Simulation summary

| formula | symmetry | method | volume [Å³ per atom] | experiment |
|---|---|---|---|---|
| PdInSb | P42/mmc | r2SCAN+rVV10 | 22.4 | - |
| Fe15GaGe4 | R-3m | r²SCAN | 11.9 | - |
| Sn5Se6 | C2/m | r2SCAN+rVV10 | 27.2 | - |
| Ba2Ta5O9 | P4/mmm | r²SCAN | 13.3 | - |
| ordered Hg0.25Zn0.75Se | Pmn21 | HSE | 24.6 | - |
| murdochite-type Ni6MnO8 | - | r2SCAN+U | 9.7 | volume 9.60 Å³/atom (diffraction) |
| YZnPO | R-3m | r²SCAN | 16.4 | - |
| ErPSe4 | I41/acd | r²SCAN | 26.2 | - |
| rubidium aluminate | Fd-3m | r²SCAN | 16.1 | volume 15.47 Å³/atom (diffraction) |
| half-Heusler LiInGe | - | r²SCAN | 21.0 | - |
| Ag4TeSe2 | P1 | r²SCAN | 23.4 | - |
| RbCO2F | P21/m | r²SCAN | 18.2 | - |
| Na2CdSiO4 | Pc | r²SCAN | 13.8 | - |
| Cu2BeGeS4 | I-4 | r²SCAN | 17.1 | - |
| CaF2-type PtGa2 | - | r²SCAN | 17.4 | volume 17.21 Å³/atom (diffraction) |
| Li5PS | P63/mmc | r²SCAN | 15.1 | - |
| LaMgAg | P-62m | revTPSS | 25.5 | - |
| Ti2NbSi | P42/n | r²SCAN | 16.5 | - |
| Na2MgGeO4 | P2/c | r2SCAN+U | 10.2 | - |
| CaCu2O2 | I41/amd | r2SCAN+rVV10 | 12.8 | - |
| Zr4AsTe5 | C2/m | r2SCAN+rVV10 | 27.4 | - |
| BaPt2S3 | P41212 | r²SCAN | 24.0 | volume 23.55 Å³/atom (diffraction) |
| LaNb2Os2 | I4/mmm | GGA-PBEsol | 20.6 | - |
| scheelite-type europium(II) molybdate | - | r2SCAN+U+rVV10 | 13.4 | - |